Q: What does a hybrid's calculation of manganese's light (HSE06 ΔSCF on r2SCAN+U's structure, scaled to measurement) give for pyrope garnet Mg3Al2Si3O12?
A: The energy of Mn²⁺'s emission is 2.16 eV.

Q: What does B3LYP give for Bi7AlSi8O28 in No. 1?
A: The volume is 14 Å³/atom.

Q: What does DFT-r2SCAN give for AlTiN2 in No. 166?
A: The net magnetic moment is 0.0 μB/atom.

Task: estimate the the study of a defect (r2SCAN, against HSE06's band edges) result for Cu-site Ni (NiCu) in K3CuTe2 in No. 167.
Answer: defect's formation energy in mid-gap, under the growth that favours it 0.75 eV

Q: What does r2SCAN+rVV10 give for KAlTe2 in No. 43?
A: The density is 3.77 g/cm³, the energy above competing phases is 48 meV/atom and the cohesive energy is 3.32 eV/atom.

Task: estimate the r2SCAN+rVV10 result for the (001) facet of KPdVO4 in No. 85.
Answer: surface energy 0.2 J/m2

Q: What does r2SCAN+D4 give for the (100) facet of bismuth arsenate (BiAsO4) in No. 11?
A: The surface energy is 0.5 J/m2.

Task: estimate the DFT-r2SCAN result for the (010) facet of Na26Li2Mg24RhBi25 in No. 3 (remark: on the second side of (010), next to Rh).
Answer: barrier to splitting gaseous CH4 in r2SCAN 0.29 eV, barrier to splitting adsorbed CH4 in r2SCAN 0.39 eV, transition-state energy for splitting CH4 in r2SCAN 0.29 eV and energy of CH4's fragments side by side in r2SCAN -0.99 eV